DFT results

Formula  Space group  Case  Theory  Remark  Result  measured
Fe15Rh8B6  Fm-3m  (1 0 0) slab  DFT-r2SCAN  -  surface energy per unit area 2.40 J m-2  -
Y3Ni2RhSb3  I-4m2  neutral vacant Y site  DFT-r2SCAN  -  vacancy-induced change in total magnetic moment 0.00 μ_B  -
SeS  P3221  -  DFT-r2SCAN  -  ρ 3.25 g cm⁻³; energy above the lowest-energy combination of other phases 53 meV/atom; cohesion energy 2.69 eV/atom  SeS (phase not stated): density 3.056 g/cm³ (273 K)
Rb2Ge2Se5  P-43m  -  r2SCAN+rVV10  -  ρ 3.49 g cm⁻³; cohesion energy 3.35 eV/atom  Rb2Ge2Se5 (phase not stated): density 4.04 g/cm³ (calculated from X-ray cell)
SrY2ZrN4  Cmmm  -  DFT-r2SCAN  -  average volume per atom 14.6 Å³ per atom  -
AlSiO3  P-31m  -  DFT-r2SCAN  -  modulus of rigidity 97 GPa; modulus of elasticity 244 GPa  -
RhTi4Se8  P-3m1  (0001) slab  the study of adsorption in HSE06 (starting from r2SCAN's structures)  -  adsorption energy E_ads of H at the HSE06 level -0.17 eV  -
GdZr7O15F  P1  -  DFT-r2SCAN  -  bulk modulus 177 GPa  -
TlCoRhO4  P21/m  -  DFT-r2SCAN  the magnetic order is undecided  net magnetic moment μ 0.00 Bohr magnetons per atom  -
LuCoO3 perovskite  Pnma  -  DFT-r2SCAN  -  ΔE_f -2.59 eV/atom  -
CuSc15O16(SeO3)8  P1  -  DFT-r2SCAN  -  largest atom-resolved magnetic moment 1.02 μ_B; magnetization 0.03 T  -
LiSr2IrO6  Cmc21  -  DFT-HSE06  -  computed E_g 0.48 eV  -
potassium lanthanum sulfide  R-3m  -  r2SCAN+rVV10  -  ΔE_f -2.21 eV/atom  -
BaYGe  I4/mmm  -  DFT-r2SCAN  -  ΔE_f -0.67 eV/atom  -
Ca3La2Th4Sb9  Immm  -  DFT-r2SCAN  -  average volume per atom 33.3 Å³ per atom  -
ReB2-type tungsten diboride  P63/mmc  -  DFT-r2SCAN  -  average volume per atom 9.5 Å³ per atom  WB2 (P6/mmm): volume 8.03 Å³/atom (diffraction)
Sc2SiTe  R-3m  -  DFT-PBEsol  -  ρ 4.60 g cm⁻³; energy above the lowest-energy combination of other phases 89 meV/atom; Fermi-level density of states 0.21 per eV per atom  -
scandium monogermanide  Cmcm  (0 1 0) slab  DFT-r2SCAN  on (010), next to Ge and Sc  r2SCAN N2* dissociation barrier 1.88 eV; r2SCAN activation energy for N2 dissociation from the gas phase 1.33 eV; r²SCAN co-adsorption energy of adjacent N2 fragments -0.98 eV; E_TS(N2 dissociation, r²SCAN) 1.330 eV  -
Ba3V4O13  C2/c  -  DFT-HSE06  -  ΔE_f -2.83 eV/atom  -
K7LiPb8O12  P1  -  DFT-r2SCAN  -  average volume per atom 21.5 Å³ per atom  -
BeSiAs2  Pmc21  -  an optimally tuned hybrid with spin-orbit coupling  -  computed E_g 1.27 eV  -
SrNb6O16  Amm2  -  DFT-HSE06  -  computed E_g 3.14 eV  -
Bi2O3  I-43d  -  DFT-r2SCAN  -  ρ 7.07 g cm⁻³; energy above the lowest-energy combination of other phases 161 meV/atom; cohesion energy 3.74 eV/atom  Bi2O3 (P21/c): cohesive energy 3.61 eV per atom (heats of formation); Bi2O3 (α, P21/c): density 9.4 g/cm³ (X-ray density)
BaSrLaAlO5  Ima2  -  an estimate of Ce³⁺'s light (r2SCAN+U ΔSCF and a learned potential's force constants)  -  Ce(III) luminescence Stokes shift (est.) 0.34 eV; estimated FWHM of each of the two Ce³⁺ emission bands at 300 K 238 meV  -
TaNbBC  Cmcm  (0 1 0) slab  DFT-r2SCAN  on the Nb side of (010), O nearest to Nb, H to B  r2SCAN H2O* dissociation barrier 0.08 eV; E_TS(H2O dissociation, r²SCAN) -0.84 eV  -
SrCa3Y2Hf8Zn3Te6  I4/mmm  -  DFT-PBEsol  -  net magnetic moment μ 0.00 Bohr magnetons per atom  -
Li2PdAl  P42/mmc  (1 1 0) slab  DFT-r2SCAN  -  surface energy per unit area 1.12 J m-2  -
MnClF  Pmmn  -  r2SCAN+rVV10  -  largest atom-resolved magnetic moment 4.14 μ_B; magnetization 0.00 T; energy of the lowest non-ferromagnetic order relative to the ferromagnetic state -35 meV per magnetic atom  -
cryolite-type Na3ScCl6  -  -  r2SCAN+rVV10  -  ΔE_f -2.30 eV/atom  -
zinc metaborate  I-4  (1 0 3) slab  DFT-r2SCAN  -  surface energy per unit area 1.23 J m-2  -
AgHfF7  P21  -  DFT-HSE06  -  computed smallest direct band-gap energy E_g,dir 2.74 eV; computed band gap including spin-orbit coupling 2.71 eV  -
double perovskite calcium magnesium tungstate  -  (0 1 0) slab, against: GaN  band alignment (HSE06, as a correction to r2SCAN)  about 1.7 eV less on a face of like energy  HSE06 hole injection barrier from GaN 1.67 eV  -